First-principles data

HSE06@PBE predicts that AuSbSSe in R3m has a calculated E_gap of 0.72 eV.
WC gives Ba2TiRuO6 in Amm2, orthorhombic (remark: doubtful: it includes the strain energy of another functional's geometry) a formation energy of -2.53 eV/atom.
HSE06 gives CrVS4 in Imma, orthorhombic (under 2 GPa) a net magnetic moment μ of 0.46 μB per atom.
r2SCAN predicts that Pd4FePt3 in I4/mmm has a net magnetic moment μ of 0.75 μB per atom.
LDA predicts that TiWO5 in Pmm2 (+0.8% uniaxial strain along [010]) (remark: doubtful: the gap is so narrow that the bands may be crossed or inverted) has a calculated E_gap of 0.12 eV.
PBEsol gives a 2D form of MoO3 (molybdic anhydride) (isotropic in-plane strain of +1.5%) a mean nearest-neighbor separation of 1.763 Å, a thickness t measured between outermost atomic centres of 6.175 Å and a min. Mo–1NN distance of 1.673 Å.
B3LYP gives WSeTe in Pnnm, orthorhombic a calculated E_gap of 1.80 eV.
PET-MAD-S 1.6 (machine-learned potential) gives Al3As2Sb in P3m1 (+1.5% uniaxial strain along [0001]) a lowest optical phonon frequency at Γ (imaginary shown as negative) of 57.18 1/cm.
r2SCAN predicts that a sheet of Pt2SSe3 has a calculated Eg (direct) of 1.803 eV.
PET-OMAD-S (machine-learned potential) gives Li2TaNbO6 in R3, rhombohedral (biaxial ε∥ = +1.2%, (0001) plane) a total energy per atom referenced to zero strain of 1.959 meV/atom and an average in-plane normal stress (+ tensile, − compressive) of 2.468 GPa.
r2SCAN gives ZrGe2SiO8 in P2/m an energy relative to the Pmmm ordering of -25.56 meV/atom.
r2SCAN gives ScZnTlC2 in P-4m2, tetragonal (lattice fixed to that of ScZnInC2) (remark: doubtful) a mean density of states in a window of roughly ±0.2 eV centred on EF of 0.068 states/eV per atom.
PBE+D3 gives ZnSn3O4 in Pmm2 a me* of 0.53 m0.
PBE predicts that ZrSi3 in I4/mmm, tetragonal (lattice fixed to that of ZrGa3) has a lowest optical phonon frequency at Γ (imaginary shown as negative) of 28.54 1/cm.
r2SCAN gives ideal β-cristobalite GeO2 in Fd-3m a formation energy of -1.65 eV/atom. When GeO2 (phase not stated) is measured, the formation enthalpy is -580 kJ/mol (298 K).
PBEsol predicts that Sn4GeSeTe4 in R3m, rhombohedral has an a of 4.338 Å, a lattice constant c of 53.66 Å, a density of 6.477 g cm⁻³, a mean nearest-neighbor separation of 2.992 Å, a min. Ge–1NN distance of 2.914 Å and a first-shell Ge bond distance (max.) of 2.972 Å.
PBE gives TaNbSb2 in Imm2, orthorhombic an atomic volume of 21.7 Å³/atom.
PBE gives Sr2NbInO6 in Fm-3m an atomic volume of 14.0 Å³/atom. Experiment gives Sr2NbInO6 (P21/c) a volume of 13.35 Å³/atom (diffraction).
r2SCAN gives WMoS2Se2 in Pm (+3% biaxial strain in the (001) plane) (remark: doubtful) a me* of 0.53 m0.
PET-MAD-S 1.6 (machine-learned potential) predicts that ZrC in P63mc (-3% biaxial strain in the (0001) plane) has an atomic volume of 16.0 Å³/atom. In experiments on unstrained ZrC (Fm-3m), the volume is 12.98 Å³/atom (298 K, diffraction).
HSE06 predicts that Cu2AlGaO4 in P-3m1, trigonal has a calculated E_gap of 2.10 eV. In the lab, CuAl0.5Ga0.5O2 (alloy, R-3m) shows a band gap of 2.84 eV (optical absorption).
LDA gives Ag2GaVTe4 in I-4, tetragonal (ε_[001] = +1%, uniaxial) an atomic volume of 28.7 Å³/atom.
SCAN gives In5AlP4As2 in P3m1, trigonal a reciprocal of the direction-averaged inverse hole effective mass of 0.194 m0.
PBEsol predicts that C15b HfNi5 (remark: doubtful: the k-mesh, or the interpolation on it, may be too coarse) has a mean density of states in a window of roughly ±0.2 eV centred on EF of 1.105 states/eV per atom.
PBE predicts that LaFeS3 in R3m (at 4.5 GPa) has a net magnetic moment μ of 0.00 μB per atom.
optB86b-vdW+U gives MnHg2Te3 in Cm a maximum spin magnetic moment on a single atom of 4.415 Bohr magnetons.
PBE+D3(BJ) gives ZrSSe in P3m1 (+1.2% uniaxial strain along [11-20]) (remark: without LO-TO splitting) a highest-frequency Γ mode without LO–TO splitting of 306 1/cm.
r2SCAN predicts that a 2D form of Bi3SbTe6 (uniaxial ε = +0.5% along the shortest lattice translation) has a total energy per atom referenced to zero strain of 0.078 meV/atom and a 2D uniaxial stress σ (positive in tension) of 0.206 N/m.
SevenNet-0 (machine-learned potential) gives Cs2TlFeF6 in Fm-3m, cubic ([110]–[001] shear strain: +2.25%) a total energy per atom referenced to zero strain of 0.284 meV/atom and a shear stress component of 0.195 GPa.
GFN1-xTB (tight binding) gives SnSiGe2 in P3m1, trigonal (biaxial ε∥ = +1.6%, (0001) plane) an atomic volume of 26.0 Å³/atom.
SevenNet-l3i5+D3(BJ) (machine-learned potential) predicts that LiAgSbNbO6 in R3, rhombohedral has a C44 of 79.40 GPa, a Hill-averaged Poisson ratio of 0.293, a longitudinal wave speed cL in a polycrystal of 6.362 km/s, a vt (polycrystal) of 3.440 km/s and an elastic Debye temperature θD of 506.3 K.
PBEsol predicts that ilmenite-type manganese metatitanate (biaxial ε∥ = -3%, (0001) plane) has a maximum spin magnetic moment on a single atom of 4.152 Bohr magnetons and an average in-plane normal stress (+ tensile, − compressive) of -10.64 GPa. In the lab, unstrained MnTiO3 (R-3) shows an ordered moment of 4.529 μB (for Mn, 5 K, neutron powder diffraction).